Simulation summary

Task: estimate the HSE06 result for PbFCl-type SrFBr.
Answer: computed band gap Eg 6.44 eV

Q: What does LDA give for rocksalt lanthanum monoselenide?
A: The N(E) within ~0.4 eV of EF is 0.568 states/eV per atom.

Task: estimate the r²SCAN result for CrB-type NbB in Cmcm (+1% uniaxial strain along [010]).
Answer: λ 0.260 and mean free path of electrons at 300 K 15.48 nm

Task: estimate the Tersoff (force field) result for gallium(III) arsenide (uniaxial strain ε = +3% along [001]).
Answer: mean atomic volume 22.9 A^3/atom
As measured, unstrained GaAs (F-43m) has a volume of 22.59 Å³/atom (diffraction).

Task: estimate the PBEsol result for L12 TiPd3 in #221.
Answer: density 10.55 g/cc, ⟨dNN⟩ 2.734 Å, a 3.866 Å and average of the 12 shortest interatomic distances from the Pd site 2.734 Å
As measured, TiPd3 (Pm-3m) has a = 3.82 Å (diffraction).

Task: estimate the PBE+rVV10L result for Cr3Si-type trimolybdenum silicide.
Answer: mean atomic volume 14.7 A^3/atom
Experimentally, it has a volume of 14.58 Å³/atom (diffraction).

Q: What does PBE give for Ti3AlGe in #221?
A: The B0 is 91 GPa.

Q: What does PBE give for CuAu-ordered Al0.5Ga0.5As?
A: The mean atomic volume is 23.8 A^3/atom.